Computed values

- tetragonal CoAg2Cu2 [I4/mmm], +2% biaxial strain in the (001) plane: DFT (LDA) N(E) within ~0.2 eV of E_F 0.793 states/eV per atom, spin polarization near E_F -63.34 %, largest local spin magnetic moment μ_spin 1.286 Bohr magnetons, orbital part of the moment on the most strongly magnetic element 0.103 Bohr magnetons, strain-induced change in total energy 1.988 meV atom⁻¹, mean biaxial stress (tension positive) 1.270 GPa
- Cu3NbSe4 [I-42m]: vdW-DF2 formation energy -0.44 eV per atom
- SnSe2 [R-3m]: rev-vdW-DF2 bulk modulus B 28 GPa
- orthorhombic Ta3Ru3Pd2 [Pmmm]: TPSS N(E) within ~0.2 eV of E_F 0.744 states/eV per atom
- La2Co2Sn [R-3m]: DFT (r2SCAN) calculated band gap 0.00 eV
- orthorhombic InGa2Al4P7 [Imm2]: DFT (r2SCAN) (remark: doubtful) m_e* 0.37 mₑ
- cubic MgTiFe4 [F-43m]: SevenNet-0 (machine-learned potential) bulk modulus B 145 GPa
- Ta8Nb3 [C2/m], -2% biaxial strain in the (001) plane: DFT (r2SCAN) maximum distance from Nb to its first-shell neighbors 2.913 Å, lattice strain perpendicular to the (001) planes 2.354 %
- Bi2S3 [P-421c]: DFT (PBEsol) calculated band gap 1.01 eV [experimental value: Bi2S3 (phase not stated): band gap = 1.3 eV (direct, approximate)]
- alpha-PbO2-type GeO2, -3% biaxial strain in the (010) plane: DFT (r2SCAN) strain-induced change in total energy 27.21 meV atom⁻¹, mean biaxial stress (tension positive) -15.72 GPa
- monoclinic ZrCrSe4 [P2/m]: r2SCAN+rVV10+SOC N(E) within ~0.2 eV of E_F 0.407 states/eV per atom, largest local spin magnetic moment μ_spin 2.937 Bohr magnetons, magnitude of the largest atomic orbital magnetic moment 0.007 Bohr magnetons
- tetragonal PdNi2Si6 [I4/mmm]: DFT (r2SCAN) volume 14.0 Å3/atom
- rhombohedral Co2NiAl5 [R-3m], at 4.5 GPa: DFT (PBEsol) relative volume variation -3.555 %
- rhombohedral RbPbBr3 [R-3c]: PET-OMat-S (machine-learned potential) formation energy -1.41 eV per atom
- Co2Cu3In5 [P3m1], at 8 GPa: DFT (PBEsol) (remark: doubtful: the cell isn't fully relaxed) magnetic moment 0.08 Bohr magnetons per atom
- hexagonal CaMgPH [P6_3mc]: MACE-MPA-0 (machine-learned potential) formation energy -0.83 eV per atom
- rhombohedral CdTe [R-3m]: GLLB-SC calculated band gap 0.91 eV [experimental value: CdTe (zincblende, F-43m): band gap = 1.56 eV (300 K)]
- GeAsSe [Pnna], +3% uniaxial strain along [100]: rev-vdW-DF2 volume 26.0 Å3/atom [experimental value: unstrained GeAsSe (Pnna): volume = 24.94 Å³/atom (diffraction)]
- tetragonal Ca2LiGa3Al4 [P-4m2]: DFT (PBEsol) N(E) within ~0.2 eV of E_F 0.229 states/eV per atom
- BaRhBiO6 [P-31c]: MACE-MPA-0 (machine-learned potential) volume 17.2 Å3/atom
- orthorhombic TiTaGe2Si2 [F222]: hybrid DFT (HSE06) volume 14.9 Å3/atom
- MnCo2Ge [Fm-3m], +1.5% biaxial strain in the (001) plane: PBEsol+DMFT largest paramagnetic-state d-shell local moment at long times 3.378 Bohr magnetons, largest instantaneous d-shell magnetic moment 3.563 Bohr magnetons
- cubic ordered Cs0.25Li0.75TaO3 [Im-3]: vdW-DF-cx m_e* 0.47 mₑ
- In3GaP3As [Cm]: DFT (r2SCAN) formation energy -0.38 eV per atom
- cubic YFe2 [Fd-3m]: r2SCAN+SOC N(E) within ~0.2 eV of E_F 0.860 states/eV per atom, largest local spin magnetic moment μ_spin 2.349 Bohr magnetons, magnitude of the largest atomic orbital magnetic moment 0.036 Bohr magnetons [experimental value: ordered moment = 1.77 μB (cubic, for Fe, from net magnetization and neutron Y moment)]
- Nb2Co2GeSi [Pmc21]: PET-OMat-S (machine-learned potential) (remark: without LO-TO splitting) highest-frequency Γ mode without LO–TO splitting 419 cm-1
- rhombohedral PtCoPb2O6 [R-3]: hybrid DFT (HSE06) (remark: doubtful: it includes the strain energy of another functional's geometry) formation energy -0.81 eV per atom
- Zn4SSe3 [Amm2], -1.5% uniaxial strain along [010]: PET-OMat-S (machine-learned potential) strain-induced change in total energy 1.237 meV atom⁻¹, uniaxial stress σ (positive in tension) -1.186 GPa
- orthorhombic Pd3Ag2Bi [Cmmm]: revTPSS (remark: doubtful: it includes the strain energy of another functional's geometry) formation energy -0.15 eV per atom
- TiMoPtSi3 [Amm2], -1.2% uniaxial strain along [001]: mBEEF N(E) within ~0.2 eV of E_F 0.475 states/eV per atom
- tetragonal Cu2Ag [I4/mmm]: rMS-RPBEl formation energy 0.08 eV per atom
- cubic Ba2MgMoO6 [Fm-3m]: DFT (r2SCAN) median ħω of optical transitions 8.047 eV